When sarcopside-type Ni<sub>3</sub>(PO<sub>4</sub>)<sub>2</sub> [P2<sub>1</sub>/c, no. 14] is calculated with r2SCAN+U, the calculated minimum direct band gap is 4.06 eV. In experiments on it, the band gap is 4.74 eV (powder, diffuse reflectance).
We ran HSE06 hybrid DFT on Ga<sub>2</sub>AlAsSe<sub>3</sub> [Cm, no. 8] and found that its calculated minimum direct band gap is 1.48 eV and its calculated band gap in the presence of spin-orbit coupling is 1.37 eV.
We ran HSE06 hybrid DFT on LiNbO3-type ZnSnO<sub>3</sub> and found that its calculated minimum direct band gap is 3.15 eV. Experiment gives it a band gap of 3.4 eV.
When Zn<sub>2</sub>TeSe [R3m, no. 160] is calculated with HSE06 hybrid DFT, the calculated minimum direct band gap is 1.55 eV and the calculated band gap in the presence of spin-orbit coupling is 1.26 eV. Measurements on ZnSe0.5Te0.5 (alloy, F-43m) find a band gap of 2.3 eV.